DFT results

| Crystal | Space group | Case | experiment | Theory | Remark | Result |
|---|---|---|---|---|---|---|
| β-trigermanium tetranitride | - | +2.4% uniaxial strain along [0001] | unstrained Ge3N4 (phase not stated): density = 5.25 g/cm³ (300 K); unstrained Ge3N4 (β, P63/m): a = 8.028, c = 3.077 Å | DFT-PBE | - | unit-cell edge length a 8.084 Å; cell length c 3.186 Å; mass per unit volume 5.045 g/cm^3; mean nearest-neighbour distance 1.855 Å; smallest first-neighbour distance of germanium 1.850 Å; maximum distance from Ge to its first-shell neighbors 1.874 Å |
| 3C-barium ruthenium trioxide | - | +0.75% shear strain between [110] and [001] | - | MACE-MPA-0 (machine-learned potential) | - | total energy per atom referenced to zero strain 0.172 meV atom⁻¹; shearing stress 0.558 GPa |
| FePtNi2 | R-3m | -1% uniaxial strain along [0001] | - | DFT-PBEsol | - | magnetic moment 1.06 μ_B/atom |
| AlVC2 | P3m1 | -1% uniaxial strain along [0001] | - | DFT-PBEsol | - | avg. transverse strain ε_T 0.213 % |
| MnCoS | P42/mmc | - | - | BLYP | - | magnetic moment 1.53 μ_B/atom |
| Ag | Fm-3m | - | C44 = 46.12 GPa (single crystal, 293 K, adiabatic), Poisson's ratio = 0.37 (fcc, annealed), longitudinal speed of sound = 3.6 km/s (approximate), transverse speed of sound = 1590 m/s (from measured elastic properties), Debye temperature = 214 K (from elastic constants, from room-temperature elastic data) | DFT-PBEsol | - | elastic stiffness constant C44 55.03 GPa; Voigt-Reuss-Hill Poisson ratio ν_VRH 0.362; v_L (polycrystal) 3.942 km/s; polycrystalline shear wave velocity 1.831 km/s; elastic Debye temperature θ_D 240.6 K |
| scandium orthoaluminate | R3c | - | - | DFT-r2SCAN | - | theoretical E_g 5.23 eV |
| dhcp copper | - | - | - | EAM (force field) | - | lowest q = 0 optical phonon frequency ν_opt (minus sign if imaginary) 75.73 1/cm |
| MgCd3O4 | Cm | at 5 GPa | - | DFT-PBEsol | - | unit-cell edge length a 12.71 Å; length of lattice vector b 3.450 Å; cell length c 6.040 Å; mass per unit volume 6.103 g/cm^3; mean nearest-neighbour distance 2.055 Å; average of the 4 shortest interatomic distances from the Cd site 2.163 Å |
| Ba2CuTeO6 | I4/m | on the lattice of Sr2CuTeO6 | - | DFT-PBEsol | - | mean nearest-neighbour distance 2.071 Å; average of the 8 shortest interatomic distances from the Ba site 2.733 Å |
| titanium(IV) oxide-II | Pbcn | +1.6% uniaxial strain along [001] | unstrained TiO2 (anatase, I41/amd): hole mass = 0.8 m_e | optB88-vdW | - | harmonic mean of the directional hole effective masses 1.067 mₑ; total energy per atom referenced to zero strain 2.154 meV atom⁻¹; uniaxial stress (tension positive) 4.166 GPa |
| ordered W0.75Mo0.25Te2 | P-6m2 | - | - | HSE06@PBE | - | theoretical lowest direct band-gap energy E_dir 1.341 eV |
| VNbC2 | P4/mmm | - | - | DFT-PBE | - | V/N 10.3 Å³ per atom |
| CsBaFeO3 | Cmce | - | - | DFT-r2SCAN | - | magnetic moment 0.00 μ_B/atom |
| VNb2CN2 | P-6m2 | on the lattice of TaNb2CN2 | - | DFT-PBEsol | - | density of states N(E) averaged over approximately E_F ± 0.2 eV 0.469 states/eV per atom |
| hcp elemental tin | P63/mmc | - | - | PBE+D2 | - | density of states N(E) averaged over approximately E_F ± 0.2 eV 0.557 states/eV per atom; total energy relative to the beta-tin structure 37.22 meV atom⁻¹ |
| Ni2CuAl2 | I4/mmm | - | - | DFT-PBEsol | - | V/N 11.9 Å³ per atom |
| InGaO3 | C2/m | - | band gap = 3.3 eV (β-Ga2O3 type, approximate) | HSE06+D3(BJ)-ATM | - | theoretical lowest direct band-gap energy E_dir 3.170 eV |
| boron nitride | - | 2D sheet, -2.4% uniaxial strain along a shortest lattice vector | - | DFT (LDA) | - | lowest q = 0 optical phonon frequency ν_opt (minus sign if imaginary) 813.6 1/cm |
| HfTe | P-6m2 | - | - | DFT-r2SCAN | without LO-TO splitting | highest Γ-point phonon frequency 179 1/cm |
| MgSnO2 | P4mm | - | - | HSE06@PBE | - | theoretical E_g 2.26 eV |
| CoAl | R-3m | spins alternating (10-11) planes | Co0.4989Al0.4989 (alloy, B2, Pm-3m): density = 6000 kg/m³ (polycrystal) | DFT-PBE | - | mass per unit volume 5.833 g/cm^3; mean nearest-neighbour distance 2.487 Å |
| ordered Mo0.5W0.5O3 | P4/mmm | +1.5% biaxial strain in the (001) plane | - | DFT-PBE | - | total energy per atom referenced to zero strain 10.86 meV atom⁻¹; average in-plane stress (tensile positive) 8.316 GPa |
| Mo3S4Se2 | - | 2D sheet, -0.5% biaxial strain in its plane | - | DFT (LDA) | without LO-TO splitting | highest Γ-point phonon frequency 460 1/cm |
| GaYN2 | P4/mmm | - | - | PW91 | doubtful: it includes the strain energy of another functional's geometry | formation energy per atom -0.68 eV/atom |
| ordered Si0.5Sn0.5 | P63/mmc | - | - | DFT-PBEsol | - | elastic stiffness constant C33 126.6 GPa; elastic stiffness constant C44 30.64 GPa |
| Ta3VO10 | Pm | at 20 GPa | - | DFT-r2SCAN | - | unit-cell edge length a 3.789 Å; length of lattice vector b 3.683 Å; cell length c 12.39 Å; mass per unit volume 7.240 g/cm^3; mean nearest-neighbour distance 1.821 Å; smallest first-neighbour distance of vanadium 1.603 Å |
| indium(II) sulfide | R3m | - | InS (Pnnm): volume = 23.29 Å³/atom (diffraction) | PBE+D3(BJ) | - | V/N 25.9 Å³ per atom |
| ordered Zr0.5Ti0.5O2 | P-4m2 | at 4 GPa | Zr0.5Ti0.5O2 (alloy, Pbcn) at ambient pressure: band gap = 3.65 eV (diffuse reflectance at room temperature) | mBJ | - | theoretical E_g 3.45 eV |
| WZ indium monophosphide | - | - | InP (F-43m): volume = 25.03 Å³/atom (diffraction) | DFT-PBE | - | V/N 26.4 Å³ per atom |
| VSnS4 | P3m1 | - | - | PBE+D3(BJ) | - | unit-cell edge length a 3.471 Å; cell length c 11.41 Å; mass per unit volume 4.155 g/cm^3; mean nearest-neighbour distance 2.469 Å; smallest first-neighbour distance of sulfur 2.405 Å; maximum distance from S to its first-shell neighbors 2.532 Å |
| InAsS4 | - | 2D sheet, +4% biaxial strain in its plane | - | revPBE | doubtful: the average over energy may be far from the value at the Fermi level itself, and can even change the other way | density of states N(E) averaged over approximately E_F ± 0.2 eV 0.475 states/eV per atom |